Computed values

tetragonal TlInSe2 (I4/mcm) by HSE06+D3 => K_0 34 GPa
YbTe (Fm-3m) by LAK => K_0 40 GPa; vs experiment: bulk modulus 46 GPa
Hf1 O3 Pb1 (No. 55) by r2SCAN0 => calculated energy band gap 4.9 eV; vs experiment: band gap 3.4 eV (perovskite, optical measurement)
Ba2 O18 Te3 V4 (No. 15) by PBE0 => mean atomic volume 16 Å^3/atom; vs experiment: volume 15.09 Å³/atom (293 K, diffraction)
zinc-blende GaSb by BLYP => C33 61.1 GPa, C44 32.9 GPa, C66 32.9 GPa; vs experiment: C44 43.2 GPa (zinc blende, 300 K)
Na2 O3 Si1 (No. 36) by DFT-PBE => cell parameter a 10.632 Å, lattice constant b 6.159 Å, unit cell dimension c 4.878 Å; vs experiment: a = 10.43, b = 6.02, c = 4.81 Å (diffraction, on the paper's own axes)
Ca2 Cu1 O3 (No. 71) by PBE0 => shear modulus (isotropic average) 69.2 GPa, E_iso 175 GPa, Poisson's ratio (polycrystalline average) 0.263, C11 192 GPa, C12 34.7 GPa, C13 45.0 GPa
marcasite-type RuAs2 (Pnnm) by DFT-PBE => formation energy from the elements -0.4 eV atom⁻¹
211 MAX phase V2AlC by SCAN => shear modulus (isotropic average) 137 GPa, E_iso 331 GPa, Poisson's ratio (polycrystalline average) 0.207, C11 358 GPa, C12 94.6 GPa, C13 114 GPa; vs experiment: shear modulus 116 GPa, Young's modulus 277 GPa (polycrystal, ultrasonic speeds of sound), Poisson's ratio 0.2 (211 MAX phase)
D03 Mn3Si, geometry optimized with r2SCAN by RPA => cohesive energy 3.25 eV atom⁻¹
CoPt3 (Pm-3m) by OFR2 => C33 355 GPa, C44 120 GPa, C66 120 GPa; vs experiment: C44 102 GPa (L12 ordered (Cu3Au type), single crystal, 300 K, inelastic neutron scattering)
C15 HfZn2 by revPBE+D3 => total magnetic moment per atom 0.3 Bohr magnetons per atom
covellite CuS (No. 194) by rVV10 => formation energy from the elements -0.2 eV atom⁻¹; vs experiment: formation enthalpy -53.1 kJ/mol (covellite, 298.15 K)
Ca1 N2 Zn2 (No. 164) by RPBE => formation energy from the elements -0.2 eV atom⁻¹
reedmergnerite (NaSi3BO8) by rev-vdW-DF2 => calculated direct gap E_g^dir 5.28 eV
cubic EuF2 by BLYP (remark: without LO-TO splitting) => maximum zone-center phonon frequency (no LO-TO splitting) 262 cm^-1
zinc-blende BeSe (No. 216) by OFR2 => cell parameter a 5.154 Å; vs experiment: a = 5.13 Å (sphalerite)
C14 ScMn2 (P63/mmc) by optB88-vdW => cell parameter a 4.850 Å, unit cell dimension c 8.122 Å; vs experiment: a = 5.03, c = 8.19 Å (MgZn2 type (C14))
Pb4Ga4GeS12 (P-421c) by LAK => mean atomic volume 25 Å^3/atom; vs experiment: volume 23.43 Å³/atom (293 K, diffraction)
Cs2 Ge3 S8 Zn1 (No. 14) by DFT-PBEsol => mean atomic volume 28 Å^3/atom; vs experiment: volume 27.55 Å³/atom (293 K, diffraction)
F4 Mg1 Sr1 (No. 4) by LAK => formation energy from the elements -4.1 eV atom⁻¹
D03 Fe3Ga (Fm-3m) by LAK => total magnetic moment per atom 2.1 Bohr magnetons per atom
Lu1 Si1 (No. 63) by DFT-PBEsol => formation energy from the elements -0.9 eV atom⁻¹
griceite (LiF) by AM05 => compressional wave velocity v_p 7.11 km s⁻¹, speed of sound (shear) 4.32 km s⁻¹, T_D 699 K; vs experiment: longitudinal speed of sound 7.323 km/s (isotropic speed), transverse speed of sound 4.285 km/s (rock salt, 297 K, adiabatic, Hill average from single-crystal constants, resonance), Debye temperature 732 K (measured at about half the Debye temperature)